Benchmark for B1 TbSb

### Volume
| source | value | notes |
|---|---|---|
| PBE | 30.11 Å³/atom | calculated |
| r2SCAN | 30 Å³/atom | calculated |
| r²SCAN+rVV10 | 29.57 Å³/atom | calculated |
| measured | 29.36 Å³/atom | diffraction |
| measured | 29.52 Å³/atom | diffraction |